We ran PET-OMAD-S (machine-learned potential) on Pd2LaSb2 (space group P4/nmm) and found that its mean atomic volume is 22.3 Å^3/atom. When Hg2AuAgTe2I2 (space group Pmc2_1) is calculated with PET-OMAD-S (machine-learned potential), the mean atomic volume is 33.0 Å^3/atom. We ran PBE+D3(BJ) on Hg3AuSO (space group Pmm2) and found that its mean atomic volume is 21.5 Å^3/atom. When Pb3S2Se (space group P-3m1) is calculated with DFT (LDA), the mean atomic volume is 25.7 Å^3/atom. When MgCdTe2 (space group I-42d) is calculated with PET-MAD-S 1.6+D3(BJ) (machine-learned potential), the mean atomic volume is 33.7 Å^3/atom. We ran MACE-MPA-0 (machine-learned potential) on Nb3TaGa4O16 (space group I-42m) and found that its mean atomic volume is 12.7 Å^3/atom. When AgAlOSe (space group R3m) is calculated with PBE+D3(BJ), the mean atomic volume is 16.7 Å^3/atom. In the lab, CoDySi (Pnma) shows a volume of 16.86 Å³/atom (diffraction). We ran SevenNet-l3i5 (machine-learned potential) on CoDySi (space group Pnma) and found that its mean atomic volume is 16.6 Å^3/atom. When Si3GeO8 (space group P-4m2) is calculated with DFT-PBE, the mean atomic volume is 18.2 Å^3/atom. When Pt3Ag (Pm-3m) is measured, the volume is 14.83 Å³/atom (diffraction). When L1₂-ordered Pt3Ag is calculated with SevenNet-l3i5 (machine-learned potential), the mean atomic volume is 16.1 Å^3/atom. We ran rigid-ion Morse (force field) on Mg2ZnO3 (space group Immm) and found that its mean atomic volume is 9.4 Å^3/atom. When Ti2HfSi3C6 (space group Cm) is calculated with PET-MAD-S 1.6+D3(BJ) (machine-learned potential), the mean atomic volume is 12.0 Å^3/atom. We ran MACE-MPA-0 (machine-learned potential) on InGaSb2 (space group Cm) and found that its mean atomic volume is 32.8 Å^3/atom. When Bi3Cs4Cl3 (space group Cm) is calculated with optB88-vdW, the mean atomic volume is 47.6 Å^3/atom. We ran AM05 on Mg2Zn2SSeTe2 (space group Pm) and found that its mean atomic volume is 27.1 Å^3/atom. When Re2Hf (space group P6_3/mmc) is calculated with DFT-PBEsol, the mean atomic volume is 16.9 Å^3/atom.